Simulation summary

rMS-RPBEl gives ZrTe₂S (space group No. 11) (remark: doubtful: it includes the strain energy of another functional's geometry) an E_form of -0.85 eV per atom.

r2SCAN gives Cd4SnSTe2Se2 (space group C2/m) a lattice constant a of 13.07 Å, a lattice parameter b of 5.874 Å, a unit-cell parameter c of 9.290 Å, a calculated density of 6.627 g/cc, an average nearest-neighbor distance ⟨dNN⟩ of 2.817 Å and a mean nearest-neighbour (NN) distance of tin for a coordination number of 6 of 2.993 Å.

HSE06 gives a P substitutional on As in platinum zinc arsenide Pt₅ZnAs (space group No. 123) (1 in every 4 substituted) a ΔE_sub of -0.62 eV.

HSE06 gives the Ta-W compound TaW (space group No. 129) an average DOS within approximately ±0.4 eV of the Fermi level of 0.582 states/eV per atom.

HSE06 predicts that the (001) surface plane of nickel zinc oxide Ni₄ZnO₅ (space group No. 71) (14.6 Å thick film) (remark: not the ground state) has a maximum spin magnetic moment on a single atom of 1.755 μB.

r2SCAN predicts that neutral interstitial Mg in Sr-Mg-Zn compound SrMgZn (space group No. 157) (relative to the pure elements, supercell of 27 atoms) has an energy of formation of 1.43 eV.

LDA predicts that MgSc2Zn (space group P4mm) has an average DOS within approximately ±0.2 eV of the Fermi level of 1.129 states/eV per atom and an average Fermi velocity of 2.772 10⁵ m/s.

HSEsol gives a slab model of the (112̄0) surface of francium lutetium selenide FrLuSe₂ (around 8 Å in thickness, indices relative to the ordered structure's axes, outermost Fr exchanged for Rb) a computed band gap Eg of 2.76 eV.

rVV10 predicts that the neutral Br vacancy in CoTeBr (space group No. 8) (relative to the pure elements, supercell of 36 atoms) (remark: doubtful: it relaxed to a cell whose proportions differ from the given one's by over 8%) has an energy of formation of 2.39 eV.

SevenNet-l3i5 (machine-learned potential) predicts that K₂AgAuZrTe₄ (space group No. 21) has a frequency of the highest optical mode at Γ in the computed cell of 211.9 cm-1 and an energy of mixing ΔE_mix (reference states: K₂Ag₂ZrTe₄ and K₂Au₂ZrTe₄, both in space group C222) of -1.549 meV per atom.

r2SCAN predicts that the (100) surface plane of Ta-Mo compound Ta₇Mo (space group No. 139) (9.2 Å thick film) has an average nearest-neighbor distance ⟨dNN⟩ of 2.731 Å, a slab thickness d between the centres of the outermost atoms of 6.959 Å and a shortest interatomic distance d_min of 2.700 Å.

r2SCAN gives the (010) surface plane of strontium indium aluminum silicide Sr₃InAlSi₂ (space group No. 44) (9.5 Å thick film) an average nearest-neighbor distance ⟨dNN⟩ of 2.850 Å, a slab thickness d between the centres of the outermost atoms of 7.691 Å and a shortest interatomic distance d_min of 2.479 Å.

PBEsol0 gives a neutral As-on-Sb antisite (site 1 of 3) in In₂Al₂AsSb₃ (space group No. 156) (supercell of 32 atoms) a computed largest gap near EF of 0.906 eV and a computed gap between the highest occupied and lowest unoccupied levels of 0.906 eV.

r2SCAN gives the neutral In vacancy (next to 3 Ag, 3 Au, 3 In and 2 Ni) in Ni-Au-Ag-In compound NiAuAgIn₂ (space group No. 156) (relative to the pure elements, supercell of 30 atoms) (remark: doubtful) an energy of formation of 1.21 eV.

r2SCAN gives the neutral Zr vacancy (site 2 of 2) in hafnium zirconium vanadium nitride Hf₃Zr₄VN₈ (space group No. 166) (supercell of 32 atoms) a mean outward NN displacement Δr around the defect of 0.093 Å and a largest displacement of a host atom of 0.107 Å.

r2SCAN+rVV10 predicts that neutral interstitial O in sodium sulphite (Na₂SO₃) (space group No. 147) (relative to the pure elements, supercell of 36 atoms) has an energy of formation of -2.59 eV.

r2SCAN+SOC predicts that Te substituting for S (site 2 of 4) in a sheet of TaMo3S4Se4 (1 in 12) has an average DOS within approximately ±0.4 eV of the Fermi level of 0.313 states/eV per atom.

PBEsol predicts that the Co-Ni-Cu compound Co₄NiCu₂ (space group No. 166) has an E_form of 0.04 eV per atom.

PBEsol gives the (110) surface plane of HfH₂Se₂ (space group No. 12) (13.2 Å thick film) a surface energy per unit area of 0.41 J/m^2.

rev-vdW-DF2 predicts that Ge substituting for Si in SrSiO3 (space group Pm-3m) (1 in 8) (remark: doubtful: it includes the strain energy of another functional's geometry) has a ΔE_sub of 3.14 eV.

r2SCAN+D3(BJ) gives CuWO4 (space group P21/c) (remark: not the ground state) a maximum spin magnetic moment on a single atom of 0.691 μB. Measurements on CuWO4 (triclinic cuproscheelite, P-1) find an ordered moment of 0.67 μB (for Cu).

rev-vdW-DF2 gives Sn₄Ge₄SeS₇ (space group No. 1) an E_form of -0.48 eV per atom.

HSE06 gives a K substitutional on Cs in cesium calcium indium bromide CsCaInBr₆ (space group No. 149) (1 in every 6 substituted) a lattice constant a of 7.314 Å, a unit-cell parameter c of 7.980 Å, an average nearest-neighbor distance at the 6-coordinate dopant site of 3.548 Å and a per-atom volume change ΔV/V0 of -1.664 %.

r2SCAN gives the calcium vanadium sulfide Ca₆VS₈ (space group No. 225) an average DOS within approximately ±0.4 eV of the Fermi level of 0.271 states/eV per atom, a spin polarization near the Fermi level of 99.40 % and a maximum spin magnetic moment on a single atom of 1.160 μB.

r2SCAN+SOC gives neutral interstitial Ba in ordered Ba₀.₅Sr₀.₅Mg₂ (space group No. 216) (relative to the pure elements, supercell of 24 atoms) an energy of formation of 2.35 eV.

vdW-DF-C09 gives the (110) surface plane of rhenium gallium silicide ReGaSi (space group No. 129) (9.0 Å thick film) a computed band gap Eg of 0.00 eV.

PBEsol predicts that Au3Sn2Sb2 (space group C2/m) has a lattice constant a of 12.73 Å, a lattice parameter b of 4.361 Å, a unit-cell parameter c of 7.198 Å, a calculated density of 10.67 g/cc, an average nearest-neighbor distance ⟨dNN⟩ of 2.739 Å and a conventional unit cell angle β of 123.4 deg.

PET-OMAD-S (machine-learned potential) gives a neutral Pd-on-Cd antisite in Ca-Pd-Cd compound CaPdCd (space group No. 62) (relative to the pure elements, supercell of 24 atoms) an energy of formation of 0.13 eV.

r2SCAN predicts that Hf₃PAs (space group No. 63) has a cell volume per atom of 19.4 Å³ per atom.

r2SCAN gives C3NH5Br (space group P-1) (remark: doubtful) a harmonic mean of the directional hole effective masses of 3.468 m₀.

HSE06 gives the (100) surface plane of lead titanium oxide PbTi₂O₅ (space group No. 59) (3.7 Å thick film) an average nearest-neighbor distance ⟨dNN⟩ of 1.825 Å, a slab thickness d between the centres of the outermost atoms of 3.201 Å and a shortest interatomic distance d_min of 1.721 Å.

r2SCAN predicts that a P substitutional on N (4-fold site) in lanthanum zirconium tantalum nitride LaZrTaN₃ (space group No. 11) (1 in every 12 substituted) has an average DOS within approximately ±0.4 eV of the Fermi level of 0.302 states/eV per atom.